Simulation summary

With r²SCAN+DMFT at 600 K with a fixed double counting, paramagnetic, we obtain for orthorhombic C6Fe2MnY3 (space group Amm2) (double counting: fixed, bands: r2scan, kelvin: 600) an Eg (DMFT, paramagnetic) of 0.0 eV, a DMFT long-time local moment along one axis in the paramagnetic state, maximum over sites of 1.31 μ_B and a largest instantaneous local magnetic moment along one axis from DMFT of 2.28 μ_B. With PBEsol+DMFT at 600 K with a fixed double counting, paramagnetic, we obtain for K2TiTaS4 (space group P63/mmc) (double counting: fixed, bands: pbesol, kelvin: 600) an Eg (DMFT, paramagnetic) of 0.0 eV, a m*/m_band (DMFT) of 1.50, an electronic specific heat coefficient γ per formula unit from dynamical mean-field theory of 12.5 mJ/(mol K²), a DMFT long-time local moment along one axis in the paramagnetic state, maximum over sites of 0.40 μ_B and a largest instantaneous local magnetic moment along one axis from DMFT of 1.56 μ_B. With r²SCAN+DMFT at 600 K with a fixed double counting, paramagnetic, we obtain for monoclinic C3Lu2MnTa (space group Cm) (double counting: fixed, bands: r2scan, kelvin: 600) an Eg (DMFT, paramagnetic) of 0.0 eV and a largest instantaneous local magnetic moment along one axis from DMFT of 2.27 μ_B. In the lab, FeGe (P213) shows a band gap of 0 eV (a metal, no gap). With r²SCAN+DMFT at 600 K with a fixed double counting, paramagnetic, we obtain for B20 iron germanide (double counting: fixed, bands: r2scan, kelvin: 600) an Eg (DMFT, paramagnetic) of 0.0 eV, a DMFT long-time local moment along one axis in the paramagnetic state, maximum over sites of 0.70 μ_B and a largest instantaneous local magnetic moment along one axis from DMFT of 1.85 μ_B. Calculations on monoclinic FeMo3S8 (space group Pm) (double counting: fixed, bands: r2scan, kelvin: 600) with r²SCAN+DMFT at 600 K with a fixed double counting, paramagnetic yield an Eg (DMFT, paramagnetic) of 0.0 eV, a DMFT long-time local moment along one axis in the paramagnetic state, maximum over sites of 0.57 μ_B and a largest instantaneous local magnetic moment along one axis from DMFT of 1.76 μ_B. With r²SCAN+DMFT at 600 K with a fixed double counting, paramagnetic, we obtain for hexagonal CoNi6 (space group P-6m2) (double counting: fixed, bands: r2scan, kelvin: 600) an Eg (DMFT, paramagnetic) of 0.0 eV, a DMFT long-time local moment along one axis in the paramagnetic state, maximum over sites of 1.46 μ_B and a largest instantaneous local magnetic moment along one axis from DMFT of 1.81 μ_B. With PBEsol+DMFT at 600 K with a fixed double counting, paramagnetic, we obtain for hexagonal Co6PtRh (space group P-6m2) an Eg (DMFT, paramagnetic) of 0.0 eV, a m*/m_band (DMFT) of 2.16, an electronic specific heat coefficient γ per formula unit from dynamical mean-field theory of 127.6 mJ/(mol K²), a largest instantaneous local magnetic moment along one axis from DMFT of 1.67 μ_B and a DMFT long-time local moment along one axis in the paramagnetic state, maximum over sites of 0.87 μ_B. Calculations on hexagonal Fe3MnNb2 (space group P63/mmc) (double counting: fixed, bands: pbesol, kelvin: 600) with PBEsol+DMFT at 600 K with a fixed double counting, paramagnetic yield an Eg (DMFT, paramagnetic) of 0.0 eV, a m*/m_band (DMFT) of 1.87, an electronic specific heat coefficient γ per formula unit from dynamical mean-field theory of 52.1 mJ/(mol K²), a DMFT long-time local moment along one axis in the paramagnetic state, maximum over sites of 0.93 μ_B and a largest instantaneous local magnetic moment along one axis from DMFT of 2.32 μ_B. Calculations on hexagonal AlC5Mn2Ti4 (space group P63/mmc) (double counting: fixed, bands: r2scan, kelvin: 600) with r²SCAN+DMFT at 600 K with a fixed double counting, paramagnetic yield an Eg (DMFT, paramagnetic) of 0.0 eV and a largest instantaneous local magnetic moment along one axis from DMFT of 2.22 μ_B. Calculations on tetragonal Ca8La4N18Ni3Ti6 (space group I4/mmm) with PBEsol+DMFT at 600 K with a fixed double counting, paramagnetic yield an Eg (DMFT, paramagnetic) of 0.0 eV, a m*/m_band (DMFT) of 2.47, an electronic specific heat coefficient γ per formula unit from dynamical mean-field theory of 66.1 mJ/(mol K²), a largest instantaneous local magnetic moment along one axis from DMFT of 1.14 μ_B and a DMFT long-time local moment along one axis in the paramagnetic state, maximum over sites of 0.63 μ_B. Calculations on monoclinic CrH3HfMn2SiTa (space group Cm) (double counting: fixed, bands: r2scan, kelvin: 600) with r²SCAN+DMFT at 600 K with a fixed double counting, paramagnetic yield an Eg (DMFT, paramagnetic) of 0.0 eV, a DMFT long-time local moment along one axis in the paramagnetic state, maximum over sites of 1.12 μ_B and a largest instantaneous local magnetic moment along one axis from DMFT of 2.23 μ_B. Calculations on rhombohedral CoMgMn3Ni3 (space group R-3m) (double counting: fixed, kelvin: 600) with r²SCAN+DMFT at 600 K with a fixed double counting, paramagnetic yield an Eg (DMFT, paramagnetic) of 0.0 eV, a DMFT long-time local moment along one axis in the paramagnetic state, maximum over sites of 3.47 μ_B and a largest instantaneous local magnetic moment along one axis from DMFT of 3.64 μ_B. Calculations on tetragonal BeCo4Pd6Pt4 (space group I4/mmm) (double counting: fixed, bands: pbesol, kelvin: 600) with PBEsol+DMFT at 600 K with a fixed double counting, paramagnetic yield an Eg (DMFT, paramagnetic) of 0.0 eV, a m*/m_band (DMFT) of 2.76, an electronic specific heat coefficient γ per formula unit from dynamical mean-field theory of 240.2 mJ/(mol K²), a DMFT long-time local moment along one axis in the paramagnetic state, maximum over sites of 1.31 μ_B and a largest instantaneous local magnetic moment along one axis from DMFT of 1.82 μ_B. With r²SCAN+DMFT at 600 K with a fixed double counting, paramagnetic, we obtain for trigonal Co4In3Pd2Sc3 (space group P-3m1) (double counting: fixed, bands: r2scan, kelvin: 600) an Eg (DMFT, paramagnetic) of 0.0 eV, a DMFT long-time local moment along one axis in the paramagnetic state, maximum over sites of 0.60 μ_B and a largest instantaneous local magnetic moment along one axis from DMFT of 1.49 μ_B. With r²SCAN+DMFT at 600 K with a fixed double counting, paramagnetic, we obtain for hexagonal CoMoN2 (space group P63/mmc) (double counting: fixed, bands: r2scan, kelvin: 600) an Eg (DMFT, paramagnetic) of 0.0 eV, a DMFT long-time local moment along one axis in the paramagnetic state, maximum over sites of 0.79 μ_B and a largest instantaneous local magnetic moment along one axis from DMFT of 1.66 μ_B. With PBEsol+DMFT at 600 K with a fixed double counting, paramagnetic, we obtain for monoclinic Al5Fe6Nb (space group P2/m) (double counting: fixed, bands: pbesol, kelvin: 600) an Eg (DMFT, paramagnetic) of 0.0 eV, a m*/m_band (DMFT) of 2.10, an electronic specific heat coefficient γ per formula unit from dynamical mean-field theory of 70.4 mJ/(mol K²), a DMFT long-time local moment along one axis in the paramagnetic state, maximum over sites of 0.85 μ_B and a largest instantaneous local magnetic moment along one axis from DMFT of 1.89 μ_B.